Computed values

Q: What does r2SCAN+DMFT at 600 K with a fixed double counting give for MgVN$_{2}$ (R-3m, #166) (double counting: fixed, bands: r2scan, kelvin: 600)?
A: The spectral weight on magnetic ions normalised to the total at the poorer edge of the DMFT energy gap, assigned 0 if there is no gap or a broad band sets it is 0.00 %.

Q: What does r2SCAN give for Ba$_{2}$CaRuSb$_{3}$ (P-1, #2)?
A: The ρ$_{calc}$ is 5.56 g/cm3, the energy above the lowest-energy combination of other phases is 118 meV atom⁻¹, the energy of cohesion is 3.78 eV atom⁻¹ and the density of states at the Fermi level is 0.37 per eV per atom.

Task: estimate the r2SCAN+rVV10 result for ScNiAg$_{3}$Bi$_{3}$ (P3m1, #156).
Answer: formation energy from the elements -0.1 eV atom⁻¹

Task: estimate the PBEsol result for the (30-34) surface of MgV2B6 (P63/mmc).
Answer: workfunction 4.5 eV

Task: estimate the r2SCAN result for ZnO (zinc(II) oxide) (P6$_{3}$/mmc, #194).
Answer: atomic volume 10 A^3/atom
Experimentally, ZnO (P63mc) has a volume of 11.90 Å³/atom (293 K, diffraction).

Q: What does a test of r2SCAN+U's magnetic order (no splitting calculated) give for La2CoIrO6 (P21/c) (remark: not an altermagnet)?
A: The HSE06 mean altermagnetic band splitting is 0.000 eV.

Task: estimate the r2SCAN result for Na$_{2}$Ca$_{4}$Ni$_{3}$ScO$_{12}$ (C2, #5).
Answer: bulk modulus 121 GPa

Task: estimate the r2SCAN+U result for CoPdZrO$_{6}$ (P-31m, #162).
Answer: computed E$_{g}$ 0.9 eV

Q: What does r2SCAN give for SrScZrN$_{3}$ (Imm2, #44)?
A: The magnetization M is 0.0 Bohr magnetons per atom.

Task: estimate the r2SCAN result for Mn$_{8}$Ni$_{6}$ZnGaSb$_{8}$ (F-43m, #216).
Answer: atomic volume 18 A^3/atom

Q: What does r2SCAN+rVV10 give for AgGaSn$_{2}$Bi$_{4}$ (P3m1, #156)?
A: The ρ$_{calc}$ is 8.43 g/cm3, the energy above the lowest-energy combination of other phases is 39 meV atom⁻¹, the energy of cohesion is 2.88 eV atom⁻¹ and the density of states at the Fermi level is 0.12 per eV per atom.

Task: estimate the HSE06 result for Ba$_{2}$LuO$_{3}$(O$_{2}$) (P2$_{1}$/c, #14).
Answer: maximum magnetic moment on an individual atom 0.32 Bohr magnetons, magnetization 0.00 T and magnetic energy difference ΔE = E$_{other}$ − E$_{FM}$ (lowest-energy other order) -2 meV per magnetic atom